Cs<sub>4</sub>GaVCl<sub>12</sub> in R-3m, No. 166 | GGA-PBE (remark: doubtful: it includes the strain energy of another functional's geometry) | E<sub>f</sub>: -1.5 eV/atom
NiCu2Al in Cmmm, -3% biaxial strain in the (010) plane | rev-vdW-DF2 | average DOS within approximately ±0.2 eV of the Fermi level: 0.482 states/eV per atom | avg. Fermi velocity v<sub>F</sub>: 4.991 10⁵ m/s
HgMnS<sub>2</sub> in Cm, No. 8, -2.4% equibiaxial strain in (001) | GGA-PBE | volume: 23 A^3/atom
Pd in Fm-3m | GGA-PBE | average DOS within approximately ±0.2 eV of the Fermi level: 2.259 states/eV per atom | avg. Fermi velocity v<sub>F</sub>: 2.783 10⁵ m/s | Hill shear modulus: 45.51 GPa | isotropic Young's modulus in the Voigt–Reuss–Hill (VRH) scheme: 125.5 GPa | C11: 206.2 GPa | C12: 154.7 GPa; vs expt.: shear modulus 43.44 GPa (fcc (A1)), Young's modulus 117 GPa (99.5% purity), C11 221 GPa (fcc, single crystal), C12 176 GPa (cubic, single crystal, 298 K, adiabatic)
1T-TiSe2 in P-3m1, +2% biaxial strain in the (0001) plane | rev-vdW-DF2 | avg. Fermi velocity v<sub>F</sub>: 3.271 10⁵ m/s | strain-induced change in total energy: 6.641 meV/atom | average in-plane stress (tensile positive): 2.581 GPa
ordered Hf<sub>0.75</sub>Zr<sub>0.25</sub>O<sub>2</sub> in P-4m2, No. 115, -1% equibiaxial strain in (100) | r2SCAN meta-GGA (remark: doubtful) | m<sub>h</sub>* (harmonic average over directions): 1.215 m_0
columbium (Nb) in Im-3m, No. 229 | r2SCAN meta-GGA | average DOS within approximately ±0.2 eV of the Fermi level: 1.458 states/eV per atom | avg. Fermi velocity v<sub>F</sub>: 5.832 10⁵ m/s
cubic Ag2O in Pn-3m, -1.5% biaxial strain in the (001) plane | BLYP (remark: without LO-TO splitting) | highest Γ-point phonon frequency: 491 cm-1; vs expt.: unstrained Ag2O (Pn-3m): highest zone-centre phonon 540 cm⁻¹ (powder, 300 K, far-infrared absorption)
FeAu<sub>7</sub> in I4/mmm, No. 139, -1% [110] uniaxial strain | GGA-PBEsol | mean ε<sub>trans</sub>: 0.459 %
Zn2SSe in P-4m2, -1.5% uniaxial strain along [100], other dimensions held | SevenNet-l3i5 (machine-learned potential) | strain-induced change in total energy: 1.671 meV/atom | σ<sub>uniaxial</sub> (tensile > 0): -1.645 GPa
Li3Ag2F5 in Immm, +1.6% biaxial strain in the (001) plane | PET-MAD-S 1.6 (machine-learned potential) | volume: 11 A^3/atom
antiperovskite Sc<sub>3</sub>InN | GGA-PBE | E<sub>f</sub>: -1.1 eV/atom
stishovite (silicon(IV) oxide), at a pressure of 9 GPa | HSE03 | calculated band-gap energy: 7.3 eV; vs expt.: SiO2 (P42/mnm) at ambient pressure: optical gap 8.75 eV (single crystal, 290 K, optical absorption threshold)
forsterite (Mg2SiO4) in Pnma, -0.75% uniaxial strain along [100] | GGA-PBE | m<sub>h</sub>* (harmonic average over directions): 2.175 m_0 | strain-induced change in total energy: 0.367 meV/atom | σ<sub>uniaxial</sub> (tensile > 0): -1.216 GPa
GeSb<sub>2</sub>Se<sub>2</sub>Te<sub>2</sub>, two-dimensional crystal, uniaxial strain ε<sub>xx</sub> = -0.75%, x ∥ shortest lattice vector | HSE06@PBE | calculated band-gap energy: 0.9 eV
HfZr<sub>4</sub>C<sub>2</sub>O<sub>3</sub> in R-3m, No. 166 | SevenNet-0 (machine-learned potential) | incompressibility: 198 GPa
TiHfSiGe in Pmm2, No. 25 | GGA-PBEsol | volume: 16 A^3/atom
ordered Zr<sub>0.25</sub>Ti<sub>0.75</sub>Si in Pmm2, No. 25, at a pressure of 15 GPa | MACE-MPA-0 (machine-learned potential) (remark: doubtful: it relaxed to a cell whose proportions differ from the given one's by over 8%) | volume: 14 A^3/atom
In<sub>3</sub>Ga<sub>2</sub>PAs<sub>4</sub> in Imm2, No. 44, sheared by +2.25% between the [001] and [010] axes | DFT-LDA | strain-induced change in total energy: 1.725 meV/atom | σ<sub>shear</sub>: 0.973 GPa
Ga<sub>3</sub>PAs<sub>2</sub> in Cc, No. 9, +2.25% equibiaxial strain in (010) | GFN1-xTB (tight binding) | volume: 24 A^3/atom
NaSb<sub>2</sub>NbO<sub>6</sub> in P4mm, No. 99, at a pressure of 1 GPa | MACE-MPA-0+D3(BJ) (machine-learned potential) | volume: 14 A^3/atom
ZrSiC<sub>2</sub> in P6<sub>3</sub>mc, No. 186 | GGA-PBEsol | volume: 13 A^3/atom
WTeCrMoO<sub>12</sub> in P4, No. 75 | GGA-PBEsol | volume: 13 A^3/atom
ordered CdS<sub>0.5</sub>Se<sub>0.5</sub>, two-dimensional crystal | HSE06 hybrid DFT (remark: doubtful) | CBM depth below vacuum: 4.2 eV
PbVNAs in P3m1 | PET-OMat-S (machine-learned potential) | volume: 19 A^3/atom
chromium orthoniobate (CrNbO<sub>4</sub>) in Cmcm, No. 63, in the CrVO<sub>4</sub> lattice | GGA-PBEsol | maximum site-projected spin moment: 2.712 μB
GaB<sub>3</sub>N<sub>3</sub>P in Pmm2, No. 25 | r2SCAN+D3(BJ) (remark: doubtful) | m<sub>h</sub>* (harmonic average over directions): 0.442 m_0
V<sub>2</sub>SiN<sub>2</sub>S<sub>2</sub> in P-6m2, No. 187, -2.4% equibiaxial strain in (0001) | MACE-MPA-0 (machine-learned potential) | lowest ω<sub>opt</sub>(Γ) (< 0 if imaginary): -92.64 cm-1
VMn in Pm-3m | GGA-PBEsol | average DOS within approximately ±0.4 eV of the Fermi level: 0.515 states/eV per atom
tetragonal moly disilicide | GGA-PBEsol | lattice parameter a: 3.189 Å | lattice parameter c: 7.817 Å | ρ<sub>calc</sub>: 6.356 g cm⁻³ | mean nearest-neighbor separation: 2.585 Å; vs expt.: a = 3.203, c = 7.887 Å (MoSi2 type), density 6.2 g/cm³ (ceramic, true density)
TaReTe<sub>4</sub> in P-6m2, No. 187 | GGA-PBE (remark: doubtful: it includes the strain energy of another functional's geometry) | E<sub>f</sub>: 0.0 eV/atom
Mo7Co in Cmmm | MACE-MPA-0 (machine-learned potential) | incompressibility: 274 GPa